Crystal, Space group, measured, Theory, Calculated electronic band gap [eV]
BaNi2P2, I4/mmm, "band gap = 0 eV (a metal, no gap)", PBEsol+SOC, 0.00
B2CSiZn, Pmn2_1, -, DFT (LDA), 0.00